compound; space group; system; method; remark; result; observed
CdHgSeTe; R3m; (11-20) surface, film 9.1 angstroms in thickness; DFT-HSE06; -; theoretical Eg 1.6 eV; -
NbWGeSi3; Amm2; (010) surface, 4.6 Å film; MACE-MPA-0 (machine-learned potential); -; surface energy γ 1.6 J/m²; -
BiSbTe3; P2/m; atomically thin sheet, layer count 1; PBE+D3(BJ); -; theoretical smallest direct gap 1.022 eV; -
Co3NiSi8; Pm-3m; In_Si center, 1/16 substitution; MACE-MPA-0 (machine-learned potential); -; substitution energy 1.6 eV; -
rock-salt VC; Fm-3m; -; DFT-PBEsol; -; D(E) averaged from about 0.4 eV below to about 0.4 eV above EF 0.543 states/eV per atom; -
Al4CuRu; I422; Ru_Cu^0 center, supercell size: 24 atoms, reference: pure elements; PET-OMat-S (machine-learned potential); -; E_f -0.4 eV; -
In3Te4; R-3m; neutral Te vacancy (6-fold site), 28-atom cell, Te-rich; DFT (LDA); doubtful: it includes the strain energy of another functional's geometry; E_f 1.6 eV; -
clinosafflorite (As2Co); -; (010) surface, film 5.8 angstroms in thickness; DFT-PBEsol; -; theoretical Eg 0.2 eV; bulk As2Co (P21/c): band gap = 0.35 eV (thermal gap, approximate)
rock-salt MgS; Fm-3m; (110) surface, film 20.1 angstroms in thickness; PBEsol+D3(BJ); -; ionization potential 5.1 eV; -
GeMo2Si5V; Cm; (010) surface, film 9.0 angstroms in thickness; DFT-PBEsol; -; "D(E) averaged from about 0.2 eV below to about 0.2 eV above EF 0.633 states/eV per atom; spin polarization near the Fermi level -2.06 %; maximum local spin moment 0.686 μ_B"; -
WC-type NNb; -; -; DFT-PBE; -; average volume per atom 11 Å³ per atom; volume = 10.44 Å³/atom (diffraction)
ordered Si0.5Ge0.5; Pm; -; DFT-PBE; -; enthalpy of formation 0.0 eV atom⁻¹; -
IrPt2NiAl4; Pmm2; -; DFT-PBEsol; -; "unit-cell edge length a 2.961 Å; cell parameter along the b axis 4.270 Å; unit-cell parameter c 8.548 Å"; -
ordered Al0.2Ga0.8Sb; Cm; -; DFT-PBEsol; -; "unit-cell edge length a 7.482 Å; cell parameter along the b axis 4.350 Å; unit-cell parameter c 17.80 Å; crystal density 5.294 g/cm3; mean NN distance 2.645 Å; average distance from Al to its 4 nearest neighbors 2.659 Å"; -
Al8Co3Cu3Ni2; Pmm2; -; MACE-MPA-0 (machine-learned potential); -; average volume per atom 12 Å³ per atom; -
STe2Zn3; P3m1; -; DFT-PBEsol; -; bulk modulus K 56 GPa; -